First-principles data

Ge5Sn in I-4m2 was studied in PBEsol, where its Voigt–Reuss–Hill shear modulus equals 38.69 GPa, its Young's modulus (Voigt–Reuss–Hill average) equals 95.86 GPa, its C11 equals 115.3 GPa, its C12 equals 26.53 GPa, its C13 equals 41.71 GPa and its C33 equals 100.2 GPa.
Within PET-OMAD-S (machine-learned potential), intermetallic NbWMo2 in #225 is found to have a cell volume per atom of 15.9 Å3/atom.
Within WC, intermetallic Ru2IrNi in #187 is found to have an average DOS within approximately ±0.2 eV of the Fermi level of 1.028 states/eV per atom and a mean magnitude of the group velocity on the Fermi surface of 4.061 10⁵ m/s.
Within r²SCAN, 15R-silicon carbide is found to have a cell volume per atom of 10.3 Å3/atom. Experimentally, SiC (P3m1) has a volume of 10.34 Å³/atom (diffraction).
intermetallic RhCuAl2 in #225 was studied in PET-OMat-S (machine-learned potential), where its Voigt–Reuss–Hill shear modulus equals 51.01 GPa, its Young's modulus (Voigt–Reuss–Hill average) equals 137.6 GPa, its C11 equals 178.8 GPa, its C12 equals 138.0 GPa, its C44 equals 92.58 GPa and its νH equals 0.349.
cubic rubidium sulfide was studied in PBEsol (remark: doubtful), where its directional harmonic mean hole mass ⟨1/mh*⟩⁻¹ equals 2.494 m0.
Within PET-OMat-S (machine-learned potential), intermetallic Li2CuPb in #216 is found to have a speed of sound (longitudinal, polycrystalline) of 3.312 km/s, an isotropic aggregate VS of 1.858 km/s and a Debye temperature (elastic) of 240.4 K.
Within PET-OMat-S (machine-learned potential), TaNbN2 in P-6m2 is found to have a C44 of 194.2 GPa, a νH of 0.231, a speed of sound (longitudinal, polycrystalline) of 7.399 km/s, an isotropic aggregate VS of 4.379 km/s and a Debye temperature (elastic) of 648.9 K.
Within PBEsol, CsCl-type LiAg in #221 (remark: without LO-TO splitting) is found to have a maximum zone-center phonon frequency (no LO-TO splitting) of 343 cm-1.
Within PBEsol, B2NP in #156 (-1.5% equibiaxial strain in (0001)) (remark: without LO-TO splitting) is found to have a maximum zone-center phonon frequency (no LO-TO splitting) of 961 cm-1.
In2ScN3 in P-3m1 was studied in PBEsol (remark: without LO-TO splitting), where its maximum zone-center phonon frequency (no LO-TO splitting) equals 584 cm-1.
sodium (Na) in #229 was studied in PBEsol, where its cell volume per atom equals 36.3 Å3/atom. Measurements on it find a volume of 37.71 Å³/atom (5 K, diffraction).